Formula, Space group, System, experiment, Functional, Remark, Calculated bandgap energy [eV]
rocksalt CeN, -, -0.5% isotropic strain within the (111) plane, "unstrained CeN (Fm-3m): band gap 0 eV (a metal, no gap)", PBEsol+D3(BJ)+SOC, -, 0.0
CrVO4-type GaPO4, Cmcm, on the lattice of AlPO4, unstrained GaPO4 (P3121): band gap 7.1 eV, DD-RSH-CAM, -, 7.9
tetragonal Ga3NAs2, I-4m2, -, -, HSE06 hybrid DFT, -, 0.3
ilmenite-type ZnSnO3, -, -, "band gap 3.7 eV (powder, optical absorption)", TASK, -, 3.2
tetragonal Sc4IrCu3, P4/mmm, -, -, AM05, -, 0.0
tetragonal Sc3Ni2Ag, P4/mmm, at the lattice parameters of Sc3Pd2Ag, -, DFT (PBEsol), -, 0.0
cubic Zn4P6N12S, I-43m, -, -, HSE06 hybrid DFT, -, 5.8
MoWGe4, Cmmm, at 12 GPa, -, PBEsol+DMFT, -, 0.0
tetragonal Pt3Ni4Cu, I4/mmm, P = 10 GPa, -, HSE06 hybrid DFT, -, 0.0
LaZrPd6, P4/mmm, "+1.5% uniaxial strain along [100], other dimensions held", -, WC, -, 0.0
orthorhombic U4B3C5, Pmm2, "+3.6% [100] uniaxial strain, lateral dimensions fixed", -, SG4, -, 0.0
Na2InBiI6, R3, -, -, HSE06 hybrid DFT, -, 2.3
trigonal Mn6O, P-31m, -, -, vdW-DF-cx, -, 0.0
cubic BaB6, Pm-3m, -, -, HSE06 hybrid DFT, -, 0.4
orthorhombic Hf2ZrGeO8, Cmmm, -, -, GW (G0W0@r²SCAN), -, 4.3
C5H8NO3PS, P21/c, at 4.5 GPa, -, HSE06+D3(BJ), -, 3.8
Nb4InGaC2, P-6m2, -2.4% biaxial strain in the (0001) plane, -, HSE06 hybrid DFT, -, 0.0
tetragonal Sr3AsClBr2, P4/mmm, -, -, DFT-LDA, -, 1.4
monoclinic RbAlP, C2/m, [010] axis strained uniaxially by -1.6%, -, DD-r²SCANH, -, 1.5
cubic In4Sn4Bi3Sb, P-43m, P = 1 GPa, -, MS-B86bl, -, 0.0
orthorhombic PVO4, Cmcm, ↑↓↑↓ spin order, -, HSE06 hybrid DFT, -, 3.3
AlNbO4, Cmcm, -, -, rSCAN, -, 4.2
monoclinic TeO2, C2/c, -, TeO2 (amorphous): optical gap 3.37 eV, rev-vdW-DF2, -, 2.4
tetragonal Ca6SnSiO2, P4/mmm, "P4/mmm ordering, 67% unlike pairs", -, HSE06 hybrid DFT, -, 0.4
orthorhombic C2N2Te3, Pnma, P = 2 GPa, -, r²SCAN+rVV10, -, 1.6
Sr2YInTe4, P2/m, -, -, mBEEF, -, 0.4
monoclinic PdSeBr, C2/m, -, -, GW (G0W0@HSE06), -, 2.1
tetragonal W2CoAg4Cu, P4/mmm, -, -, DFT (PBEsol), -, 0.0
tetragonal Cu4NpO5, I4/m, -, -, DFT (PBEsol), doubtful, 0.0
monoclinic MoAu3Ni, C2/c, -, -, optPBE-vdW, -, 0.0
thortveitite-type Zn2V2O7, -, +3.6% [010]/[100] shear strain, -, HSE06 hybrid DFT, -, 3.9
orthorhombic C3H5Cl5NNb, Pna21, -, -, HISS, -, 4.1